Calculated properties

Task: estimate the vdW-DF-cx result for LaIr₃ [R-3m] (uniaxial strain ε = +1% along [1-100]) (remark: doubtful: the cells may differ in a second way, such as a distortion that only some of them made, so their differences needn't come from the stated change).
Answer: DOS within ~0.4 eV of EF 0.889 states/eV per atom

Task: estimate the PBEsol result for LiAgCSe3 [Cc] (at 1.5 GPa).
Answer: volume 19.7 Å3/atom

Q: What does PET-OMat-S (machine-learned potential) give for PdAuBi₈ [C222]?
A: The minimum optical phonon frequency ω_min at the Γ point (imaginary modes negative) is 23.00 1/cm.

Q: What does PBE give for CoTiO₃ [R-3] (+3% (10-10) biaxial strain)?
A: The magnetic moment is 0.60 Bohr magnetons per atom.

As measured, ZnS (P63mc) has a volume of 19.81 Å³/atom (diffraction).
Task: estimate the PBE result for hexagonal ZnS.
Answer: volume 20.2 Å3/atom

Task: estimate the PET-OMAD-S (machine-learned potential) result for HfZrTi₂N₄ [Cmmm] (remark: without LO-TO splitting).
Answer: highest-frequency Γ mode without LO–TO splitting 657 1/cm

Q: What does LDA give for ordered Sn₀.₅Ge₀.₅ [P6₃mc] (ε = +2.4% along [0001], all other strain components zero)?
A: The minimum optical phonon frequency ω_min at the Γ point (imaginary modes negative) is 44.11 1/cm.

Q: What does LDA (VWN) give for MgLa₂O₄ [I4/mmm] (-0.8% (001) biaxial strain)?
A: The calculated E_gap is 2.29 eV.

Q: What does PBE give for VZn3 [Pm-3m]?
A: The DOS within ~0.2 eV of EF is 0.499 states/eV per atom, the avg. Fermi velocity vF is 3.611 10⁵ m/s, the G_VRH is 67.35 GPa, the isotropic Young's modulus in the Voigt–Reuss–Hill (VRH) scheme is 170.2 GPa, the C11 is 179.7 GPa and the C12 is 90.08 GPa.

Measurements on Pt (Fm-3m) find a shear modulus of 63.12 GPa (298 K), a Young's modulus of 170 GPa (polycrystal, wire), a C11 of 347 GPa (cubic, single crystal, 298 K) and a C12 of 251 GPa (fcc).
Q: What does LDA give for Pt [Fm-3m]?
A: The DOS within ~0.2 eV of EF is 1.737 states/eV per atom, the avg. Fermi velocity vF is 4.408 10⁵ m/s, the G_VRH is 67.88 GPa, the isotropic Young's modulus in the Voigt–Reuss–Hill (VRH) scheme is 189.5 GPa, the C11 is 373.5 GPa and the C12 is 268.4 GPa.

Q: What does PBE give for Ga₃AlP₂As₂ [Cm] (remark: without LO-TO splitting)?
A: The highest-frequency Γ mode without LO–TO splitting is 415 1/cm.

Q: What does PET-OMat-S (machine-learned potential) give for CoGe [R-3m]?
A: The heat of formation is -0.01 eV atom⁻¹.

Q: What does LDA give for L12 YTl₃?
A: The bulk modulus B is 65 GPa.

Q: What does PET-OMat-S (machine-learned potential) give for GaAlNP [P3m1]?
A: The G_VRH is 52.72 GPa, the isotropic Young's modulus in the Voigt–Reuss–Hill (VRH) scheme is 134.2 GPa, the C11 is 163.8 GPa, the C12 is 54.73 GPa, the C13 is 56.04 GPa and the C33 is 238.8 GPa.

Task: estimate the vdW-DF-cx result for InGaSe2 [R3m].
Answer: heat of formation -0.53 eV atom⁻¹

Task: estimate the MACE-MPA-0 (machine-learned potential) result for ScBiAl₂O₆ [P4/mmm].
Answer: bulk modulus B 194 GPa

Task: estimate the PBEsol result for TiTaGeSi₃ [C2].
Answer: DOS within ~0.2 eV of EF 0.259 states/eV per atom

Task: estimate the PBEsol result for CuAl₃ [P4/mmm].
Answer: longitudinal sound velocity vl (polycrystalline) 6.399 km/s, vt (polycrystal) 3.537 km/s and θD from the mean sound velocity 479.1 K

Task: estimate the PBE result for HfCrC2 [P4/mmm] (remark: not the ground state; doubtful: the cell isn't fully relaxed).
Answer: volume 10.9 Å3/atom

Task: estimate the PBE result for Pt₇NiGe₄Si₄ [Pm].
Answer: lattice constant a 5.682 Å, b-axis lattice constant 3.641 Å, cell parameter along the c axis 12.20 Å, ρ_calc 12.02 g/cm3, average nearest-neighbor distance 2.442 Å and ∠(a, c) of the conventional cell 90.03 °

Q: What does MACE-MPA-0+D3(BJ) (machine-learned potential) give for ordered MoS₀.₅Se₁.₅ [Pmn2₁] (-1.6% (001) biaxial strain)?
A: The volume is 19.3 Å3/atom.

Q: What does r2SCAN give for Al3Mn [Pm-3m] (remark: doubtful)?
A: The G_VRH is 53.12 GPa, the isotropic Young's modulus in the Voigt–Reuss–Hill (VRH) scheme is 131.2 GPa, the C11 is 165.2 GPa, the C12 is 41.17 GPa, the C44 is 47.91 GPa and the Poisson's ratio (Voigt–Reuss–Hill average) is 0.235.

Task: estimate the GLLB-SC result for an isolated sheet of SnZnS₂ (with the lattice vectors of SnZnSe₂).
Answer: average electron effective mass 0.19 m_0

Task: estimate the HSE06@PBE result for NaLiNb2O6 [R3] (+1.5% biaxial strain in the (11-20) plane).
Answer: calculated smallest direct gap 4.989 eV

Q: What does r2SCAN give for CrFePtNi [Pmm2] (-0.75% biaxial strain in the (100) plane)?
A: The longest Fe–X distance (X = first-shell neighbor) is 2.807 Å and the strain component in the direction normal to (100) is 0.493 %.

Task: estimate the PBE result for Ba₂ZnAsBi [Ima2] (uniaxial strain ε = +2.4% along [100]).
Answer: calculated E_gap 0.35 eV

As measured, unstrained AlN (P63mc) has a band gap of 6.28 eV.
Task: estimate the HSE06@PBE result for 2H-AlN ((0001) in-plane biaxial strain of +1%, no out-of-plane cell relaxation).
Answer: calculated smallest direct gap 5.292 eV

Task: estimate the SevenNet-l3i5 (machine-learned potential) result for FeCo₂Pt [P2/m].
Answer: volume 12.6 Å3/atom

As measured, Pd (Fm-3m) has a bulk modulus of 189 GPa (isothermal).
Task: estimate the PBE result for hcp Pd [P63/mmc].
Answer: bulk modulus B 168 GPa

Task: estimate the PBE result for LuScSi₂O₇ [C2].
Answer: lattice constant a 6.685 Å, b-axis lattice constant 8.732 Å, cell parameter along the c axis 4.740 Å, ρ_calc 4.767 g/cm3, average nearest-neighbor distance 1.737 Å and ∠(a, c) of the conventional cell 102.2 °

Task: estimate the PBE result for Hf₂Co₂₁C₆ [Fm-3m].
Answer: maximum local spin moment 1.580 μ_B

Q: What does PBE give for V₂MnCoAs₂ [R3m] (-4.5% (11-20) biaxial strain) (remark: doubtful: the gap is so narrow that the bands may be crossed or inverted)?
A: The calculated smallest direct gap is 0.110 eV.